Calculated properties

Compound & Space group & System & Functional & Remark & Result & experiment \\
\hline
Sr$_2$SiO$_4$ (0 1 0) & No. 70 & 10.2 Å thick film & GGA-PBEsol & - & surface energy 1.1 J/m^2 & - \\
In2GaAlAs4 & Pm & Te substituting for As (next to 1 Ga and 3 In), 1 in 16 & MACE-MPA-0+D3(BJ) (machine-learned potential) & - & substitution energy E$_{sub}$ 0.2 eV & - \\
Au10Zn2Bi & P-1 & neutral Zn vacancy, 26-atom cell & r²SCAN & - & density of states within about 0.4 eV of the Fermi energy 0.341 states/eV per atom & - \\
ordered Sn$_{0.6}$Ge$_{0.1}$Si$_{0.3}$ & No. 160 & Sn$_{\mathrm{Si}}^{0}$ center (next to 1 Ge and 3 Si), 30-atom supercell, elemental reference states & r²SCAN & - & defect formation enthalpy ΔH$_f$ -0.7 eV & - \\
Ba$_2$CuO$_3$ & No. 71 & Be$_{\mathrm{Cu}}$ center, on 1 of 5 sublattice sites & HSE & doubtful: it includes the strain energy of another functional's geometry & substitution energy E$_{sub}$ -3.9 eV & - \\
ordered Mg$_{0.5}$Zn$_{0.5}$VO$_3$ & No. 38 & - & HSE & - & net magnetization 0.2 μB per atom & - \\
Y4AgIn & P4/mmm & (110) surface, 10.0 Å film & HSE & doubtful: it includes the strain energy of another functional's geometry & surface energy 0.9 J/m^2 & - \\
BaAl2Si2 & I4/mmm & (101) surface, 8.0 Å film & DFT-LDA & - & density of states within about 0.2 eV of the Fermi energy 0.299 states/eV per atom & - \\
TlMnAsI$_6$ & No. 149 & Mn$_{\mathrm{i}}^{0}$ center, 27-atom supercell, elemental reference states & r²SCAN & - & defect formation enthalpy ΔH$_f$ -0.6 eV & - \\
Y4IrSi7 & Cmmm & close pair & HSE03 & doubtful: it includes the strain energy of another functional's geometry & pair binding energy (negative = bound) 3.292 eV & - \\
Ru$_5$Rh$_3$Co$_4$ & No. 156 & - & GGA-PBEsol & - & bulk modulus B 287 GPa & - \\
VPtSe3Te & Pm & - & rVV10 & - & calculated energy gap 0.0 eV & - \\
MgLi$_2$SiSe$_4$ & No. 121 & - & HSE & - & m$_h$* (harmonic average over directions) 1.160 m0 & - \\
ZnBi2MnO6 & R3 & Cd substituting for Zn, 1 in 4 & r²SCAN & - & net magnetic moment of the simulation cell (spin only) 12 Bohr magnetons; largest local spin magnetic moment μ$_{spin}$ 2.622 Bohr magnetons & - \\
kyanite (Al$_2$SiO$_5$) & - & Ru$_{\mathrm{Al}}$ center (site 1 of 4), on 1 of 8 sublattice sites & r²SCAN & - & net magnetic moment of the simulation cell (spin only) 1 Bohr magnetons; largest local spin magnetic moment μ$_{spin}$ 0.699 Bohr magnetons & - \\
PdV$_2$S$_2$Se$_4$ & No. 12 & sheet, 1-layer-thick film & r2SCAN+rVV10 & - & work function φ 5.5 eV & - \\
Li$_2$HfCl$_6$ & - & sheet & HSE12s & - & calculated maximum gap around the Fermi energy 5.865 eV; calculated energy gap between occupied and unoccupied states 5.865 eV & - \\
GeSi7C7Sn & P3m1 & Ga substituting for Si (site 4 of 7), 1 in 21 & DFT-LDA & - & density of states within about 0.4 eV of the Fermi energy 0.078 states/eV per atom & - \\
Y$_2$AgSe (1 1 0) & No. 63 & 7.8 Å thick film & GGA-PBEsol & - & surface energy 1.2 J/m^2 & - \\
GaGe2Bi & I-42d & (110) surface, 8.5 Å film & HSE & - & density of states within about 0.2 eV of the Fermi energy 0.084 states/eV per atom & - \\
Co$_4$B$_6$O$_{13}$ & No. 217 & Cu$_{\mathrm{i}}^{0}$ center, 46-atom supercell, elemental reference states & r2SCAN+rVV10 & not the ground state & defect formation enthalpy ΔH$_f$ 2.4 eV & - \\
EuRhAl$_4$Si$_2$ & No. 123 & - & GGA-PBEsol & - & average volume per atom 18 A^3/atom & volume = 18.07 Å³/atom (295 K, diffraction) \\
TaW$_4$Mo$_4$ (1 0 0) & No. 139 & 9.5 Å thick film & r²SCAN & - & work function φ 4.1 eV & - \\
InAlO$_3$ & No. 161 & - & HISS & - & calculated lowest direct band-gap energy E$_{dir}$ 5.255 eV & - \\
Cd$_2$ZnO$_3$ & No. 44 & S$_{\mathrm{O}}$ center (next to 3 Cd and 1 Zn), x_S = 6.67% & r2SCANh & doubtful: differences from other cells or methods may come from unequal k-meshes, smearings or other settings & calculated maximum gap around the Fermi energy 1.052 eV; calculated energy gap between occupied and unoccupied states 1.052 eV & - \\
InSb2Te4 & - & neutral Te-on-In antisite in a sheet, 28-atom cell & MS0 & - & work function φ 4.6 eV & - \\
TiCo2P2 & P-3m1 & - & WC & - & density of states within about 0.4 eV of the Fermi energy 0.746 states/eV per atom & - \\
Nb3Ru4Ga & R-3m & - & LAK & - & density of states within about 0.4 eV of the Fermi energy 0.887 states/eV per atom & - \\
HgGaSbTe (11$\bar{2}$0) & No. 160 & 11.1 Å thick film & PET-OMAD-S (machine-learned potential) & - & surface energy 0.3 J/m^2 & - \\
Ca$_3$Al$_2$O$_6$ & No. 139 & P$_{\mathrm{O}}$ center (next to 1 Al), on 1 of 30 sublattice sites & SevenNet-l3i5 (machine-learned potential) & - & substitution energy E$_{sub}$ 6.2 eV & - \\
CaRhFeAs$_2$ & No. 22 & - & DFT-LDA & - & density of states within about 0.4 eV of the Fermi energy 0.695 states/eV per atom & - \\
Ta$_4$Mo$_2$ZnGa$_3$ & No. 38 & - & r²SCAN & - & crystal density 12.43 g/cm³; mean nearest-neighbor separation 2.522 Å; a 3.504 Å; unit cell dimension b 9.553 Å; cell length c 9.498 Å; mean nearest-neighbour (NN) distance of gallium for a coordination number of 9 2.634 Å & - \\